1. MgLa2Zn [Fm-3m]: MACE-MPA-0 (machine-learned potential) B$_{0}$ 39 GPa
2. In2Al2NSb3 [P3m1]: HSE elastic tensor component C$_{33}$ 119.7 GPa, elastic tensor component C$_{44}$ 23.12 GPa, polycrystalline Poisson's ratio ν (Hill average) 0.345, hardness (Vickers, empirical estimate) 3.018 GPa, polycrystalline longitudinal sound velocity 4.067 km/s, transverse acoustic velocity v$_{T}$ in polycrystalline form 1.978 km/s
3. W3TiSe4Te4 [Pmm2]: r2SCAN+rVV10 formation energy -0.46 eV/atom
4. Hf$_{3}$ZrO$_{2}$S$_{2}$ [P3m1, No. 156]: GGA-PBEsol B$_{0}$ 187 GPa
5. Ba$_{3}$SrTa$_{2}$O$_{9}$ [P-3m1, No. 164]: PET-OMat-S (machine-learned potential) cell volume per atom 16.0 Å^3/atom [observed: Ba3SrTa2O9 (P63/mmc): volume 16.34 Å³/atom (diffraction)]
6. Pb2Te3 [R-3m]: vdW-DF3-opt1 cell volume per atom 33.3 Å^3/atom
7. Ta$_{4}$WNb [P4/mmm, No. 123]: PET-MAD-S 1.6 (machine-learned potential) (remark: without LO-TO splitting) highest-frequency Γ mode without LO–TO splitting 168 cm-1
8. MgGaAlS$_{3}$Te [P1, No. 1]: r²SCAN (remark: doubtful) orientationally averaged effective hole mass (harmonic average) 1.417 m0